Calculated properties

compound  symmetry  case  method  remark  result  measured
ordered BeSn0.5Ge0.5P2  #82  Ge-site Pb (Pb_Ge), substitution level 1/4  PBEsol  -  substitution energy 1.09 eV  -
ordered In2Al0.5Ga1.5NAs3  #8  -  HSE06  -  density of states within about 0.4 eV of the Fermi level 0.028 states/eV per atom  -
Sc4CNSe2  #10  -  LDA  -  density of states within about 0.4 eV of the Fermi level 0.285 states/eV per atom  -
Cu3SbSe4  #25  -  r2SCAN  -  calculated band gap 0.00 eV  Cu3SbSe4 (I-42m): band gap = 0.31 eV (300 K, reported gaps scatter widely, probably defects, absorption)
Mg3Rh2Zn4  #12  -  HSE06  doubtful: it includes the strain energy of another functional's geometry  formation energy -0.41 eV/atom  -
LaYGe3(001) slab  #63  6.0 Å thick  PBEsol  -  work function 3.62 eV  -
Nb2Te  #12  Te-site I (I_Te) (site 2 of 2), substitution level 1/12  BLYP  -  density of states within about 0.4 eV of the Fermi level 0.661 states/eV per atom  -
ordered In0.25Ga0.75P0.25As0.75  #1  As-site Si (Si_As) (next to 2 Ga and 2 In), substitution level 1/12  SevenNet-l3i5 (machine-learned potential)  -  substitution energy 1.15 eV  -
Ti4SnN2O(11-20) slab  #187  6.1 Å thick  HISS  -  calculated band gap 0.00 eV  -
monoclinic V6C5  C2/m  neutral C vacancy (site 1 of 3), 33-atom cell  TM  -  density of states within about 0.4 eV of the Fermi level 0.502 states/eV per atom  -
Ag3Ga2  #148  -  HISS  -  calculated band gap 0.00 eV  -
PdCrO4(110) slab  #109  8.9 Å thick  HISS  doubtful  calculated band gap 2.17 eV  -
BaAs2O6  C2/c  Bi substituting for As (6-fold site), 1 in 8  HSE06  -  calculated widest gap near the Fermi level 3.779 eV; calculated gap between filled and empty levels 3.779 eV  -
LaCO  #12  -  HSE06@PBE  -  calculated smallest direct gap 4.684 eV  -
Fe5Ni6Ge  -  (001)-oriented slab, thickness ≈ 10 Å, indices referred to the ordered cell  r2SCAN  -  density of states within about 0.2 eV of the Fermi level 0.591 states/eV per atom; spin polarisation near the Fermi level -54.46 %; largest spin moment on one atom 3.291 μB  -
LaNi9In2(100) slab  #127  12.3 Å thick  r2SCAN  -  work function 4.46 eV  -
Y3In3ZrTe8  #166  -  PET-MAD-S 1.6 (machine-learned potential)  -  formation energy -1.17 eV/atom  -
In3Ga3AlSb7  #8  neutral H interstitial (H_i), 42-atom cell, μ_i = μ_i(pure element)  r2SCAN+D3(BJ)-ATM  doubtful: it includes the strain energy of another functional's geometry  formation energy 1.22 eV  -
ZrMoSi(100) slab  #62  13.9 Å thick  BLYP  -  work function 2.20 eV  -
triclinic bismuth orthotantalate  -  Bi-site Mo (Mo_Bi) (site 2 of 2), substitution level 1/4  HISS  doubtful  calculated widest gap near the Fermi level 3.003 eV  undoped BiTaO4 (P-1): band gap = 3.06 eV (powder, UV-vis diffuse reflectance)
Pb2CdO2Cl2  C2/m  sheet, 2 layers  HSE06  -  electron affinity 2.79 eV  -
Ca2Ni3AlSi4  P-4m2  neutral Si vacancy (site 3 of 3), 30-atom cell  r2SCAN  -  mean outward shift of the defect site's first shell of neighbours -0.018 Å; largest shift of a host atom 0.448 Å  -
Nb2TiSnS4Se4  #12  -  rVV10  -  formation energy -0.84 eV/atom  -
Hf3ZnGa3(001) slab  #12  12.3 Å thick  PBEsol  -  surface energy 2.09 J/m2  -
Cr3Ru(110) slab  #123  6.0 Å thick  SevenNet-l3i5 (machine-learned potential)  -  surface energy 2.94 J/m2  -
Ca2La4As3N2  #139  neutral vacant N site (Va_N), 33-atom cell, μ_i = μ_i(pure element)  r2SCAN  -  formation energy 3.31 eV  -
Bi  P63/mmc  neutral Bi interstitial, 32-atom cell  PBEsol  -  density of states within about 0.4 eV of the Fermi level 0.408 states/eV per atom  -
rhombohedral barium bismuth oxide  -  Bi-site Ag (Ag_Bi) (site 1 of 2), Ag doping level: 12.5%  r2SCAN  -  calculated gap between filled and empty levels 0.000 eV  -
ordered Hf0.2Ti0.8C  #87  -  r2SCAN  -  volume 10.6 Å³/atom  -
NbAu2  P6/mmm  (10-10) surface, 12.0 Å film  r2SCAN+SOC  -  work function 5.37 eV  -
HfGeSiN4  #8  Hf-site Sn (Sn_Hf) (6-fold site), substitution level 1/4  r2SCAN  -  lattice constant a 10.17 Å; lattice constant b 5.892 Å; lattice constant c 6.014 Å; mean distance from the doped site to its 6 nearest neighbours 2.128 Å; change in volume per atom -2.702 %  -
Sc7Ge2Te2  #44  -  HSE06  doubtful: it includes the strain energy of another functional's geometry  formation energy -0.92 eV/atom  -